First-principles data

- Ba2AgCuBi2 [P-6m2]: rev-vdW-DF2 density of states N(E) averaged over approximately E_F ± 0.2 eV 0.068 states/eV per atom
- Ga3 Hf2 Zr1 [Cmmm]: DFT-HSE06 density of states N(E) averaged over approximately E_F ± 0.2 eV 0.503 states/eV per atom
- SrPbHg2O2S2 [P3m1]: r2SCAN+rVV10 formation energy from the elements -1.1 eV per atom
- Cr1 Ru1 V1 Zr1 [P4mm]: DFT-r2SCAN (remark: doubtful) formation energy from the elements -0.2 eV per atom
- In3 Li1 [Pm3̄m]: r2SCAN+D3(BJ)-ATM formation energy from the elements -0.2 eV per atom
- BiO2 [C2/c], -2.4% uniaxial strain along [100]: DFT-r2SCAN lattice parameter a 12.12 Å, b-axis lattice constant 5.204 Å, c-axis length 5.630 Å, mass per unit volume 9.451 g/cc, mean nearest-neighbour distance 2.101 Å, shortest Bi nearest-neighbour distance 2.061 Å [measured: BiO2 (C2/c): a = 12.367, b = 5.118, c = 5.567 Å (powder diffraction, on the paper's own axes)]
- Mg4 O5 S3 [R3]: DFT-PBEsol ε(0) 17
- silicon tetrachloride (SiCl₄) [I4̄2m]: r2SCAN+D3(BJ) formation energy from the elements -1.5 eV per atom